SrPd₂Ge₂ (I4/mmm, No. 139), neutral point defect Vac_Ge, 25-atom simulation cell, with respect to the elemental phases by LAK (remark: doubtful: it includes the strain energy of another functional's geometry) => formation energy 1.20 eV
MoVS₃Se (P3m1, No. 156), point defect P_Se, 1/4 substitution by vdW-DF2 (remark: doubtful) => total spin moment ms of the cell 3.269 μB
ScInGa₂Se₆ (P-3m1, No. 164), neutral point defect Vac_Se (next to 1 Ga and 3 In), 40 atoms/cell by DFT (PBE) => mean outward NN displacement Δr around the defect -0.359 Å, maximum atomic displacement in the host lattice 1.710 Å
Ti₂SiGe (Pmn2₁, No. 31) by MACE-MPA-0 (machine-learned potential) => lowest q = 0 optical phonon frequency ν_opt (minus sign if imaginary) 114.1 cm^-1
Sb₂Se₂Te (R-3m, No. 166), two-dimensional (2D) nanosheet, layer number N = 1 by PBE+D3(BJ) => cleavage energy 0.43 J/m2
Ti₂NbCN₂ (P-3m1, No. 164), point defect Ta_Nb, x_Ta = 25% by DFT (PBE) => cell length a 3.057 Å, c-axis length 7.556 Å, average nearest-neighbor distance at the 6-coordinate dopant site 2.172 Å, lattice volume change on a per-atom basis 0.055 %
C54 TiSi₂ (001) surface (Fddd, No. 70), slab thickness = 8.5 Å by MS2 => DOS near EF (about ±0.2 eV) 0.717 states/eV per atom
TiCoSi (10-10) surface (P-62m, No. 189), slab thickness = 10.3 Å by DFT (PBEsol) => average nearest-neighbor distance 2.386 Å, film thickness measured between the outermost atomic centers 9.221 Å, minimum atomic pair distance r_min 2.271 Å
LaMn₂Ge₂ (101) surface (I4/mmm, No. 139), slab thickness = 7.5 Å by DFT (PBE) (remark: doubtful: it includes the strain energy of another functional's geometry) => surface formation energy 1.44 J/m2
L11 CuNi (11-20) surface (R-3m, No. 166), slab thickness = 7.4 Å by r2SCAN meta-GGA (remark: doubtful: it includes the strain energy of another functional's geometry) => surface formation energy 2.29 J/m2
cristobalite-like GeSe₂ (110) surface (I-42d, No. 122), slab thickness = 10.2 Å by r2SCAN meta-GGA => E_vac − E_CBM 4.67 eV
WS₂, point defect As_S in a sheet, x_As = 12.5% by HSE06 hybrid DFT (remark: doubtful) => total spin moment ms of the cell 0.333 μB, largest local spin magnetic moment μ_spin 0.105 μB
Sn₅CGe₄ (Imm2, No. 44) by DFT (PBE) (remark: doubtful: it includes the strain energy of another functional's geometry) => heat of formation 0.32 eV per atom
CuHfZr (C2/m, No. 12) by DFT (PBEsol) => volume per atom 18.5 Å^3/atom
WMo3O12 (Amm2) by HSE06 hybrid DFT => calculated minimum direct band gap 1.932 eV
Co₂B (I4/mcm, No. 140) by DFT (PBEsol) => volume per atom 8.4 Å^3/atom [measured: volume 8.85 Å³/atom (diffraction)]
LiRh (P-6m2, No. 187), neutral point defect Liᵢ, 36 atoms/cell by DFT-LDA => DOS near EF (about ±0.4 eV) 0.641 states/eV per atom
In2SeS (P3m1), sheet, 1 layer by PBE+D4 (remark: doubtful) => valence band maximum below the vacuum level 6.30 eV
InGaAlBSb₄ (010) surface (Cm, No. 8), slab thickness = 6.4 Å by DFT-LDA => E_vac − E_CBM 4.95 eV
L21 MnAu₂Al (110) surface, slab thickness = 4.5 Å by MACE-MPA-0 (machine-learned potential) => surface formation energy 0.84 J/m2
Fe₂PCl (P4mm, No. 99), two-dimensional (2D) nanosheet, layer number N = 1 by rev-vdW-DF2 (remark: doubtful) => workfunction 5.68 eV
thortveitite-type In₂Ge₂O₇ (110) surface, slab thickness = 10.5 Å by PBE0@PBE => calculated band gap 4.13 eV [measured: bulk In2Ge2O7 (C2/m): band gap 4.43 eV]
NbMo₃S₈ (Pmm2, No. 25), point defect P_S (site 3 of 4), x_P = 6.25% by r2SCAN+D3(BJ) (remark: doubtful) => DOS near EF (about ±0.4 eV) 0.323 states/eV per atom
MgZnO₂ (P4/mmm, No. 123) by r2SCAN meta-GGA => Voigt–Reuss–Hill shear modulus 103.0 GPa, E_Hill 259.3 GPa, energy relative to the composition-weighted average of MgO and ZnO in their Fm-3m forms -4.572 meV per atom, Hill-averaged Poisson ratio 0.259, aggregate compressional wave velocity VP 7.727 km/s, speed of sound (shear waves, polycrystal) 4.406 km/s